Calculated properties

FeCoPtRh in Pmmm by WC => magnetization M 1.29 μB per atom
B2 TiCo by GGA-PBE => magnetization M 0.44 μB per atom
TaNbO5 in Pm, +1.5% uniaxial strain along [001] by GGA-PBE (remark: doubtful) => effective mass of electrons 0.65 m_e
TlI, sheet by LDA => ionization energy 5.20 eV
AlSb (aluminium antimonide), nanosheet by LDA => lowest q = 0 optical phonon frequency ν<sub>opt</sub> (minus sign if imaginary) 54.78 cm^-1
Nb2TiVO8 in Pmmm by PET-OMat-S (machine-learned potential) (remark: without LO-TO splitting) => highest optical phonon frequency at Γ 700 cm^-1
NiCu<sub>3</sub> in Pm-3m by PET-OMAD-S (machine-learned potential) (remark: without LO-TO splitting) => highest optical phonon frequency at Γ 267 cm^-1
ordered Ga<sub>1.5</sub>Al<sub>0.5</sub>O<sub>3</sub> in R3 by HSE06@PBE => calculated smallest direct gap 4.823 eV [lab value: Ga1.5Al0.5O3 (alloy, monoclinic beta, C2/m): band gap 5.15 eV (film, XPS energy loss onset)]
InGa2P3 in P3m1, -3% uniaxial strain along [0001] by GGA-PBEsol => lattice parameter a 3.976 Å, cell length c 9.424 Å, D<sub>calc</sub> 4.469 g/cc, average nearest-neighbor distance ⟨d<sub>NN</sub>⟩ 2.358 Å, smallest first-neighbour distance of indium 2.469 Å, maximum distance from In to its first-shell neighbors 2.502 Å
ordered Hf<sub>0.4</sub>Zr<sub>0.6</sub>C in R-3m, (10-10) biaxial strain, ε = +1% by PET-OMat-S (machine-learned potential) => mean atomic volume 13.0 Å³/atom
SrGaAl2Si in P-3m1, +2% uniaxial strain along [1-100] by PBEsol+D3(BJ) => mean atomic volume 22.2 Å³/atom
cubic perovskite barium titanium oxide, +0.5% [110] uniaxial strain by GGA-PBEsol => calculated band gap 1.75 eV [lab value: unstrained BaTiO3 (Pm-3m): band gap 3.41 eV (thermal gap from high-temperature equilibrium conductivity (above 600 C), conductivity minimum vs PO2)]
SnZrO<sub>3</sub> in R3m, (0001) biaxial strain, ε = -0.5% by PBE+D3(BJ)-ATM => lowest q = 0 optical phonon frequency ν<sub>opt</sub> (minus sign if imaginary) 136.6 cm^-1, mean electronic dielectric constant ε<sub>∞</sub> 5.833, long-wavelength refractive index n<sub>∞</sub> averaged over polarisation directions 2.415, refractive index difference n<sub>e</sub> − n<sub>o</sub> -0.108
ordered ZnSe<sub>0.5</sub>Te<sub>0.5</sub> in P2 by Stillinger-Weber (force field) (remark: doubtful: it relaxed to a cell whose proportions differ from the given one's by over 8%) => mean atomic volume 24.3 Å³/atom
Ga3As2Sb in P3m1, +2% biaxial strain in the (0001) plane by GGA-PBE => out-of-plane strain normal to (0001) -0.865 %
ordered In<sub>0.5</sub>Al<sub>0.5</sub>Sb in P-4m2, -0.5% [100] uniaxial strain by GGA-PBE => effective mass of electrons 0.03 m_e
Ba<sub>8</sub>As<sub>4</sub>OH<sub>2</sub> in I4/mmm by MACE-MPA-0 (machine-learned potential) => mean atomic volume 31.9 Å³/atom
Li<sub>2</sub>MgGa in P6<sub>3</sub>/mmc by GGA-PBE => mean atomic volume 19.5 Å³/atom
RuAl<sub>2</sub> in I4/mmm, at 10 GPa by PET-OMat-S (machine-learned potential) => lowest q = 0 optical phonon frequency ν<sub>opt</sub> (minus sign if imaginary) 269.0 cm^-1
Ti<sub>3</sub>Co<sub>2</sub>Al<sub>2</sub> in C2/m by MACE-MPA-0 (machine-learned potential) => G<sub>H</sub> 36.41 GPa, Hill-averaged Young's modulus 100.8 GPa
In<sub>2</sub>Al<sub>4</sub>PAs<sub>5</sub> in P3m1, strained +5.4% in shear between [1-100] and [11-20] by GGA-PBEsol => density of states within about 0.4 eV of the Fermi energy 0.306 states/eV per atom, E<sub>strain</sub> 4.593 meV/atom, stress in shear 1.484 GPa
InBSb<sub>2</sub> in R3m by r²SCAN (remark: doubtful) => average Fermi velocity 4.375 10⁵ m/s
Ba<sub>2</sub>ScTaO<sub>6</sub> in Pmm2, (010) biaxial strain, ε = -1% by B3LYP => calculated band gap 2.71 eV [lab value: unstrained Ba2ScTaO6 (Fm-3m): band gap 4.66 eV (powder, diffuse reflectance)]
ordered GaP<sub>0.75</sub>As<sub>0.25</sub> in Amm2, +2.25% [100] uniaxial strain by HSE06@PBE => calculated band gap 1.90 eV [lab value: GaP0.75As0.25 (alloy, F-43m): band gap 2.12 eV (300 K, indirect, single-crystal epitaxial film, optical measurement)]
ordered Ge<sub>0.1875</sub>Si<sub>0.8125</sub> in Cm, +1% [100] uniaxial strain by GGA-PBE => harmonic mean of the directional hole effective masses 0.184 m_e, E<sub>strain</sub> 1.134 meV/atom, stress along the uniaxial loading direction (positive for tension) 1.683 GPa
ordered InTe<sub>0.5</sub>Se<sub>0.5</sub>, nanosheet, biaxially strained in plane by -3% by GGA-PBEsol (remark: doubtful) => ionization energy 5.19 eV
Al<sub>3</sub>PAs<sub>2</sub> in Imm2 by GGA-PBEsol => static ε<sub>r</sub> 11.2
cubic perovskite potassium magnesium trifluoride by GGA-PBEsol (remark: doubtful) => harmonic mean of the directional hole effective masses 2.464 m_e
ordered AlSe<sub>0.625</sub>S<sub>0.375</sub> in Pm by PBE+D3(BJ) (remark: doubtful) => effective mass of electrons 0.49 m_e
Au4CuIn2Sn in Pmm2, at 4 GPa by GGA-PBEsol => mean atomic volume 18.5 Å³/atom
VMn<sub>2</sub>Hf in Fm-3m by BLYP (remark: doubtful) => ΔH<sub>f</sub> -0.16 eV per atom
K<sub>3</sub>N (tripotassium nitride) in P6<sub>3</sub>/mmc by PET-OMat-S (machine-learned potential) => mean atomic volume 28.2 Å³/atom [lab value: K3N (P63/mcm): volume 49.98 Å³/atom (diffraction)]